{"compound": "TaNbAl6", "space_group": "P4/mmm", "system": "1 + 1 superlattice", "method": "PET-OMAD-S (machine-learned potential)", "formation energy from the elements [eV/atom]": -0.37}
{"compound": "Mg2Cd4S4TeSe", "space_group": "Cm", "method": "vdW-DF-cx", "calculated band-gap energy [eV]": 1.39}
{"compound": "RbAuC2", "space_group": "P42/mmc", "method": "PBEsol", "volume [A^3/atom]": 26.4}
{"compound": "GdLuCu2Si2", "space_group": "P-3m1", "system": "1/1 superlattice", "method": "PBEsol+SOC", "near-Fermi-level density of states (DOS, window half-width ≈ 0.4 eV) [states/eV per atom]": 0.456, "largest atomic spin magnetic moment [μ_B]": 6.774, "magnitude of the largest atomic orbital magnetic moment [μ_B]": 0.037}
{"compound": "ordered Zr0.5Ti0.5O2", "space_group": "Pmmm", "system": "1/1 superlattice", "method": "WC", "calculated band-gap energy [eV]": 1.94, "expt.": "Zr0.5Ti0.5O2 (alloy, Pbcn): band gap = 3.65 eV (diffuse reflectance at room temperature)"}
{"compound": "Ag2Cd2InGa", "space_group": "Pm", "method": "HSE06", "remark": "doubtful: it relaxed to a cell whose proportions differ from the given one's by over 8%", "near-Fermi-level density of states (DOS, window half-width ≈ 0.4 eV) [states/eV per atom]": 0.247}
{"compound": "MgZnC", "space_group": "P3m1", "system": "3 + 3 superlattice", "method": "PBEsol", "average electron effective mass [m0]": 0.05}
{"compound": "ZrSeHI", "system": "isolated sheet, bilayer, 0° twist, Se atop H", "method": "rev-vdW-DF2", "remark": "doubtful", "ionization energy [eV]": 3.18}
{"compound": "IrRhCo8", "space_group": "P21/m", "system": "2/2 superlattice", "method": "PBEsol", "formation energy from the elements [eV/atom]": 0.06}
{"compound": "D022 VPd3", "method": "r2SCAN", "magnetic moment per atom [μ_B/atom]": 0.31}
{"compound": "CuAgC4N6", "space_group": "C2/m", "system": "1/1 superlattice", "method": "HSE06+D3", "calculated band-gap energy [eV]": 4.06}
{"compound": "Ca2SiGeO6", "space_group": "Fm-3m", "system": "1/1 superlattice", "method": "RPA@r2SCAN", "formation energy from the elements [eV/atom]": -2.79}
{"compound": "Ni3Bi", "space_group": "Pm-3m", "method": "LDA", "calculated band-gap energy [eV]": 0.00}
{"compound": "Cu3Au-type VIr3", "method": "PBEsol+DMFT", "largest paramagnetic-state d-shell local moment at long times [μ_B]": 0.125, "largest unscreened (instantaneous) d-shell local moment [μ_B]": 1.817, "mass enhancement m*/m": 1.092}
{"compound": "2H delafossite CuAlO2", "method": "WC", "remark": "doubtful", "orientationally averaged effective hole mass (harmonic average) [m0]": 4.726, "expt.": "CuAlO2 (delafossite 3R, R-3m): hole mass = 0.6 m_e (single crystal, in the basal plane, 300 K, ARPES)"}
{"compound": "YLuAg2Te4", "space_group": "P-3m1", "system": "2/2 superlattice", "method": "HSE06", "volume [A^3/atom]": 28.6}